Mo2Co5Rh intermetallic (Amm2, no. 38)
functional: PBEsol
V/N: 12 Å³/atom

Y3Ir intermetallic (Pnma, no. 62), (100) slab, film thickness 10.7 Å
functional: LDA
calculated Eg: 0.0 eV
experimental value: bulk Y3Ir (Pnma): band gap 0 eV (metallic, no gap)

BaGa4 (I4/mmm)
functional: PBEsol
remark: doubtful
average DOS within approximately ±0.4 eV of the Fermi level: 0.258 states/eV per atom

Sc3CoAl3Sn2 intermetallic (P-62m, no. 189), (10-10) slab, film thickness 12.0 Å
functional: HSE06
calculated Eg: 0.0 eV

scandium copper germanide (Sc2CuGe2) (C2/m, no. 12), substitutional Mn impurity at the Sc site (15-fold site), substitution level 1/12
functional: HSE06
average DOS within approximately ±0.4 eV of the Fermi level: 0.360 states/eV per atom
spin polarization ratio near the Fermi energy: -0.90 %
total spin moment per cell: 1.906 μ_B
highest spin moment of any atom: 4.335 μ_B

scandium niobium germanide (ScNbGe) (P4/nmm, no. 129), (001) slab, film thickness 22.1 Å
functional: LDA
remark: doubtful: it includes the strain energy of another functional's geometry
surface energy: 1.2 J m-2

RhB (P63/mmc), (10-10) surface, 8.7 Å film
functional: LDA
remark: doubtful: it includes the strain energy of another functional's geometry
surface energy: 2.9 J m-2

scandium arsenate (P2_1/c, no. 14)
functional: SevenNet-l3i5 (machine-learned potential)
polycrystalline shear modulus in the Voigt-Reuss-Hill approximation: 105.1 GPa
VRH-averaged elastic modulus E: 262.5 GPa
largest normal-mode wavenumber at the simulation cell's Brillouin-zone center: 749.9 cm^-1
VRH Poisson's ratio: 0.248
longitudinal acoustic velocity (polycrystalline average): 8.143 km s⁻¹
transverse sound velocity vt of the polycrystalline aggregate: 4.712 km s⁻¹

barium titanium hydride (BaTiH4) (R-3m, no. 166)
functional: HSE06
average DOS within approximately ±0.2 eV of the Fermi level: 0.301 states/eV per atom

Mg2CuAl intermetallic, (0001) thin film, ~13 Å thick, indexed on the ordered crystal's axes, outermost Mg replaced by Ca
functional: HSE06
average DOS within approximately ±0.2 eV of the Fermi level: 0.441 states/eV per atom

La2AuZnSi2 (P-6m2), neutral La vacancy, 24-atom cell, from the pure elements
functional: HSE06
remark: doubtful: it includes the strain energy of another functional's geometry
E_f: 3.9 eV

Ru3PtGeSi3, (110) film, about 11 Å thick, with Pb for the outermost Si
functional: HSE06
vacuum work function: 3.9 eV

VNi2Ga intermetallic (Fm-3m, no. 225), (110) slab, film thickness 6.1 Å
functional: PBEsol
vacuum work function: 4.7 eV

strontium palladium phosphide (SrPdP) (P2_13, no. 198)
functional: PBEsol
V/N: 21 Å³/atom

cotunnite lead chloride
functional: PET-MAD-S 1.6 (machine-learned potential)
V/N: 27 Å³/atom
experimental value: volume 25.91 Å³/atom (diffraction)

BaAu2InSn intermetallic, (100) thin film, film thickness ~9 Å
functional: r2SCAN
remark: doubtful
average DOS within approximately ±0.2 eV of the Fermi level: 0.442 states/eV per atom